Calculated properties

When Sn substituting for Si (site 5 of 7) in MoCoNi3Si7 (R3m) (1 in 21) is calculated with LDA (remark: doubtful: it includes the strain energy of another functional's geometry), the energy of substitution is 1.36 eV.
We ran PBEsol on CaLa$_3$Sn$_2$ (No. 164) (remark: doubtful: it includes the strain energy of another functional's geometry) and found that its mixing enthalpy with respect to P63/mmc La$_2$Sn and P63/mmc Ca$_2$Sn is 24.47 meV atom⁻¹.
We ran r2SCAN on a (100)-oriented Nb$_2$AsP surface (No. 44) (10.2 Å film) and found that its calculated electronic band gap is 0.00 eV.
When a (110)-oriented MnFePtGa surface (No. 216) (6.3 Å film) is calculated with PBE, the E$_{vac}$ − E$_F$ is 4.68 eV.
When the (110) surface of TaRu2Al (P4/mmm) (4.4 Å film) is calculated with LDA, the E$_{vac}$ − E$_F$ is 4.92 eV.
When TaWO$_4$ (No. 65) is calculated with WC, the N(E) within ~0.4 eV of E$_F$ is 0.433 states/eV per atom.
In experiments on InTe (I4/mcm), the band gap is 0.22 eV (polycrystal, optical absorption). When NaCl-type InTe is calculated with PBEsol, the calculated electronic band gap is 0.00 eV.
When substitutional phosphorus on the tellurium site (P$_\text{Te}$) in wurtzite MgTe (1 in 18) is calculated with PBEsol, the energy of substitution is 2.10 eV.
We ran PW91 on the (010) surface of AgInS2 (Pna21) (8.2 Å film) and found that its conduction band minimum below the vacuum level is 4.59 eV.
We ran PBE on a (111)-oriented L12 Ni$_3$Fe surface (No. 221) (6.1 Å film) and found that its N(E) within ~0.2 eV of E$_F$ is 1.015 states/eV per atom and its largest local magnetic moment (spin contribution) is 2.980 Bohr magnetons.
When a sheet of CdBrI (P3m1) (4 layers) is calculated with HSE06@PBE (remark: doubtful), the conduction band minimum below the vacuum level is 4.60 eV.
When the (11-20) surface of Mo3CrN4 (P-6m2) (7.0 Å film) is calculated with PBE (remark: doubtful), the N(E) within ~0.2 eV of E$_F$ is 0.609 states/eV per atom.
We ran r2SCAN on a neutral Si-on-Ge antisite (site 3 of 4) in SiGe (Pm) (32-atom cell, Ge-rich) (remark: doubtful: it includes the strain energy of another functional's geometry) and found that its E$_f$ is -0.05 eV.
We ran r2SCAN on substitutional boron on the carbon site (B$_\text{C}$) in Si$_3$C (No. 156) (1 in 9) (remark: doubtful: it includes the strain energy of another functional's geometry) and found that its energy of substitution is -1.25 eV.
When Pb$_3$GeSSeTe$_2$ (No. 25) is calculated with SevenNet-l3i5 (machine-learned potential) (remark: doubtful: the cell and its end members may not have kept one structure), the mixing enthalpy with respect to Pmm2 Pb$_4$SSeTe$_2$ and Pmm2 Ge$_4$SSeTe$_2$ is 11.64 meV atom⁻¹.
When a (110)-oriented PdNiSi$_2$ surface (No. 26) (8.8 Å film) is calculated with PBEsol, the E$_{vac}$ − E$_F$ is 4.75 eV.
When a (11$\bar{2}$0)-oriented Cd$_2$SeTe surface (No. 160) (8.9 Å film) is calculated with HSE06@PBE, the calculated lowest direct band-gap energy E$_{dir}$ is 2.066 eV.
When a sheet of CaCdI4 (P2/m) (3 layers) is calculated with r²SCAN+rVV10, the ionisation energy is 6.81 eV.
When a neutral missing palladium atom (v$_\text{Pd}$) in Pt$_3$PdSi$_4$ (No. 6) (32-atom cell) is calculated with r2SCAN, the N(E) within ~0.4 eV of E$_F$ is 0.245 states/eV per atom.
When the (0001) surface of TaGeSi (P3212) (8.9 Å film) is calculated with PBE, the surface energy γ is 2.00 J/m2.
When Ca$_2$HfZrS$_6$ (No. 26) is calculated with PBE (remark: doubtful: it includes the strain energy of another functional's geometry), the formation energy is -1.84 eV/atom.
We ran r2SCAN on a (0001)-oriented phenacite-type Ge$_3$N$_4$ surface (4.6 Å film) and found that its conduction band minimum below the vacuum level is 5.62 eV.
When the (11-20) surface of CdInAlO4 (R3m) (6.7 Å film) is calculated with HSE06, the calculated electronic band gap is 2.62 eV.
We ran PBE on an antimony substitutional (Sb$_\text{Sn}$) (site 1 of 2) in Sn (No. 194) (12.5% Sb) and found that its N(E) within ~0.4 eV of E$_F$ is 0.341 states/eV per atom.
We ran HSE06@PBE on substitutional nitrogen on the oxygen site (N$_\text{O}$) in α-quartz GeO$_2$ (No. 154) (16.7% N) and found that its calculated energy of the lowest unoccupied state relative to the highest occupied state is 2.796 eV, its net spin magnetic moment per cell is 1 Bohr magnetons and its largest local magnetic moment (spin contribution) is 0.310 Bohr magnetons.
When a (010)-oriented TaNb$_3$AsP$_3$ surface (No. 8) (5.0 Å film) is calculated with r2SCAN, the N(E) within ~0.2 eV of E$_F$ is 0.713 states/eV per atom.
We ran PBE on PtNi3GeSi (P3m1) (remark: doubtful: it includes the strain energy of another functional's geometry) and found that its formation energy is -0.37 eV/atom.
We ran rev-vdW-DF2 on a two-dimensional crystal of SnGeSSe (remark: doubtful) and found that its conduction band minimum below the vacuum level is 3.51 eV.
When substitutional phosphorus on the sulfur site (P$_\text{S}$) (site 5 of 5) in Sn$_4$S$_5$Se$_3$ (No. 1) (1 in 10) is calculated with optB86b-vdW, the net spin magnetic moment per cell is 1 Bohr magnetons and the largest local magnetic moment (spin contribution) is 0.199 Bohr magnetons.
When a (11$\bar{2}$0)-oriented Pb$_4$S$_3$Se surface (No. 166) (4.2 Å film) is calculated with PBE, the ionisation energy is 4.80 eV.
Experimentally, GaS (P63/mmc) has an ionisation energy of 6.5 eV (ultraviolet photoemission in ultrahigh vacuum). When a two-dimensional crystal of GaS (No. 160) (2 layers) is calculated with LDA, the ionisation energy is 6.11 eV.
We ran PBEsol on a (110)-oriented AlScGaN$_3$ surface (No. 107) (8.6 Å film) and found that its conduction band minimum below the vacuum level is 2.60 eV.